Computed values

Within r²SCAN, ZrNbAs in I4/mmm is found to have a DOS within ~0.2 eV of EF of 0.514 states/eV per atom.

Within r²SCAN, bismuth metasilicate in Cmc2_1, orthorhombic ([001], [010] shear strain component = +3.6%) (remark: without LO-TO splitting) is found to have a highest-frequency Γ mode without LO–TO splitting of 1039 1/cm.

Within LDA, Mg3BN3 in P4/mmm (-2.4% uniaxial strain along [001]) is found to have an atomic volume of 10.2 Å^3/atom. Experiment gives unstrained Mg3BN3 (P63/mmc) a volume of 12.46 Å³/atom (diffraction).

Within r²SCAN, CdHf5 in P4/mmm, tetragonal (-1% strain applied along the [100] axis) (remark: without LO-TO splitting) is found to have a highest-frequency Γ mode without LO–TO splitting of 143 1/cm.

Within HSE, NiMo in P2_1/m, monoclinic is found to have a lowest optical-branch frequency at the BZ center (negative for an imaginary mode) of 115.0 1/cm.

Within WC, α-elemental tin ((001)-plane biaxial strain: +4.5%) is found to have a DOS within ~0.2 eV of EF of 0.129 states/eV per atom.

Within r²SCAN, Sr3TiAl2O9 in P-3m1 (remark: without LO-TO splitting) is found to have a highest-frequency Γ mode without LO–TO splitting of 759 1/cm.

Within r²SCAN, Sr4NBiO in I4mm is found to have a formation enthalpy of -1.29 eV atom⁻¹.

Within PBEsol+SOC, Y2Co2In in Immm is found to have a computed electronic band gap of 0.00 eV.

Within r2SCAN+rVV10, Cd2Si2BiAs3 in C2, monoclinic is found to have an effective mass of electrons of 0.04 m0.

Within rev-vdW-DF2, OsLaGe3 in I4mm, tetragonal is found to have an atomic volume of 20.8 Å^3/atom.

Within r2SCAN+D3(BJ)-ATM, PdWNbZr in Immm, orthorhombic (-1% strain applied along the [010] axis) is found to have a computed electronic band gap of 0.00 eV.

Within HSE, CaAgRhH6 in F-43m (+1.5% uniaxial strain along [001], other dimensions held) is found to have a computed smallest direct gap of 4.638 eV.

Within RPA@PBEsol, CoAuP in F-43m, cubic (remark: doubtful: it includes the strain energy of another functional's geometry) is found to have a formation enthalpy of 0.21 eV atom⁻¹.

Within r²SCAN, Al3Co4Ge in P4/mmm, tetragonal ((001)-plane biaxial strain: -1%) is found to have an atomic volume of 11.3 Å^3/atom.

Within DD-PBE0, hexagonal zinc monosulfide ([0001], [11-20] shear strain component = +3%) is found to have a computed smallest direct gap of 3.438 eV. Experiment gives unstrained ZnS (2H, P63mc) a band gap of 3.91 eV (2 K, gap at Gamma).